NaAlAsH (P63mc), -2% uniaxial strain along [11-20] by WC => theoretical band gap 1.74 eV
ScAgSnS3 (Cmc2_1) by r2SCAN+rVV10 => mean atomic volume 22.0 Å³ per atom
ordered Hg0.8Zn0.2S0.2Se0.8 (R3m), keeping the Cd4ZnSSe4 lattice by MACE-MPA-0 (machine-learned potential) (remark: without LO-TO splitting) => highest phonon wavenumber at q = 0 (without LO–TO splitting) 245 cm^-1
Li3TaO4 (I-42m) by AM05 => mean atomic volume 11.6 Å³ per atom [measured: Li3TaO4 (C2/c): volume 9.43 Å³/atom (293 K, diffraction)]
Mg3PCl3 (Pm-3m) by PET-OMat-S (machine-learned potential) (remark: without LO-TO splitting) => highest phonon wavenumber at q = 0 (without LO–TO splitting) 320 cm^-1
Ni4Mn3Cu (Fmm2) by DFT-PBEsol (remark: doubtful) => incompressibility 163 GPa
BaLaPt4 (F-43m) by DFT-r2SCAN => room-temperature resistivity 39.5 μΩ·cm
CuSnAsSb (R3m) by revTPSS => theoretical band gap 0.00 eV
Cu2Sb-type MnAlGe (P4/nmm), +1% isotropic strain within the (110) plane by DFT (LDA) => near-Fermi-level density of states (DOS, window half-width ≈ 0.2 eV) 0.557 states/eV per atom, spin polarization around the Fermi energy -17.70 %, maximum site-projected spin moment 2.138 μB, ΔE vs. the undeformed cell 2.142 meV atom⁻¹, average in-plane stress (σxx + σyy)/2 (tensile > 0) 2.780 GPa [measured: unstrained MnAlGe (Cu2Sb type, P4/nmm): ordered moment 1.7 μB (for Mn, M(I) site)]
ordered Rb0.5Na0.5AgSeTe2 (C2) by PET-OMat-S (machine-learned potential) => mean atomic volume 33.1 Å³ per atom
SrMg2H6 (P-31m), -2.25% biaxial strain in the (11-20) plane by DFT-HSE06 (remark: without LO-TO splitting) => highest phonon wavenumber at q = 0 (without LO–TO splitting) 1378 cm^-1
ZnLaSn (P4/nmm), keeping the MgLaSn lattice by DFT-HSE06 => theoretical band gap 0.00 eV
SrScSb (P4/nmm) by DFT-HSE06 => theoretical band gap 0.00 eV
B3 BeS by DFT-PBEsol => average lattice thermal conductivity at room temperature 185.2 W m⁻¹ K⁻¹, orientation-averaged phonon thermal conductivity at room temperature for isotopically pure material 205.3 W m⁻¹ K⁻¹
Rb2KTlCl4 (P2/m) by HSE06+BSE => Eb (lowest direct exciton) 0.967 eV, energy of the first bright exciton 4.137 eV, n at 589 nm including e–h interaction 1.894
ordered ZnCuAs0.75P0.25 (I4mm) by PET-OMAD-S (machine-learned potential) => min. optical phonon freq. at Γ (imag. as negative) -35.40 cm^-1